compound & symmetry & method & mean atomic volume [Å^3/atom] & measured \\
\hline
LiCu$_{2}$S$_{2}$ & P$\bar{4}$m2 & r2SCAN & 17 & - \\
La$_{2}$HgH$_{2}$ & I4/mmm & r2SCAN & 21 & - \\
Sn$_{2}$(SO$_{4}$)F$_{2}$ & C2/c & r2SCAN+rVV10 & 15 & - \\
CdGeP$_{2}$S$_{6}$ & R3 & r2SCAN+D4 & 23 & - \\
RbNdO2 & R-3m & r2SCAN & 19 & volume 18.70 Å³/atom (diffraction) \\
Li$_{2}$MgSe$_{2}$ & P$\bar{3}$m1 & r2SCAN+rVV10 & 18 & - \\
TlIn(OH)$_{4}$ & C2 & PBEsol & 12 & - \\
TcMn2B4 & Immm & r2SCAN & 8 & - \\